Simulation summary

Crystal  Space group  Case  Theory  Remark  Result  experiment
Ru4PbSi3  R3, #146  -  r2SCAN meta-GGA  -  cell volume per atom 14.6 Å^3/atom  -
wurtzite CdS  P63mc  +3% biaxial strain in the (0001) plane  DFT (PBEsol)  -  lowest zone-center optical phonon frequency (negative if imaginary) 44.52 cm⁻¹  -
Li2MnTa3O8  R3m, #160  -  PW91  -  calculated bandgap energy 0.00 eV  -
InGaSe2  P-6m2, #187  (0001) biaxial strain, ε = +1.6%  PBE+D3(BJ)  -  E_strained − E_unstrained 3.543 meV/atom; average in-plane stress (tensile positive) 1.354 GPa  -
LaPdGa2  Cmmm  -  DFT (PBE)  -  lattice constant a 4.332 Å; lattice parameter b 18.49 Å; lattice constant c 4.336 Å; crystallographic density Dx 7.359 g/cm3; average nearest-neighbor distance 2.734 Å; shortest center-to-vertex distance in the Ga coordination polyhedron 2.519 Å  -
MgMn6Sn6  P6/mmm, #191  (0001) biaxial strain, ε = +2%  DFT (PBEsol)  -  electronic DOS in a window of about ±0.4 eV centered on the Fermi energy 0.620 states/eV per atom; spin polarization around the Fermi energy -30.30 %; maximum atom-resolved spin moment 2.316 μB; E_strained − E_unstrained 10.21 meV/atom; average in-plane stress (tensile positive) 4.805 GPa  unstrained MgMn6Sn6 (P6/mmm): ordered moment = 2.29 μB (single crystal, for Mn, 5 K, single-crystal neutron diffraction)
HfTiSi2  R-3m, #166  -  DFT (PBE)  doubtful  electronic DOS in a window of about ±0.2 eV centered on the Fermi energy 0.212 states/eV per atom  -
NiIn2  Fm-3m, #225  -  r2SCAN meta-GGA  without LO-TO splitting  highest Γ-point phonon frequency 179 cm⁻¹  -
hexagonal LaBr3  -  (0001) biaxial strain, ε = -1.2%  CHGNet 0.3.0 (machine-learned potential)  -  cell volume per atom 32.0 Å^3/atom  unstrained LaBr3 (P63/m): volume = 30.98 Å³/atom (diffraction)
Cd2ZnS3  I-4m2, #119  -  PW91  -  VRH shear modulus G 21.05 GPa; Hill-averaged Young's modulus 56.62 GPa; C11 91.79 GPa; C12 33.83 GPa; C13 53.75 GPa  -
ScTi6V  P-6m2, #187  -  PET-OMAD-S (machine-learned potential)  -  C44 40.05 GPa  -
Ruddlesden-Popper Sr2SnO4  I4/mmm, #139  (001) biaxial strain, ε = +0.5%  CHGNet 0.3.0 (machine-learned potential)  -  E_strained − E_unstrained 0.419 meV/atom; average in-plane stress (tensile positive) 0.818 GPa  -
TaTiC2  P4/mmm, #123  at 5 GPa  DFT (PBEsol)  -  lattice constant a 3.085 Å; lattice constant c 4.338 Å; crystallographic density Dx 10.17 g/cm3; average nearest-neighbor distance 2.169 Å  -
CoNi3Si8  Pm-3m, #221  -  DFT (PBE)  -  ΔEf -0.41 eV/atom  -
GaVO4  P3_121, #152  -  PBE+U  -  cell volume per atom 17.2 Å^3/atom  -
CoF3  R-3c  +1.8% shear strain between [11-20] and [0001]  MACE-MPA-0 (machine-learned potential)  -  E_strained − E_unstrained 0.599 meV/atom; τ 0.784 GPa  -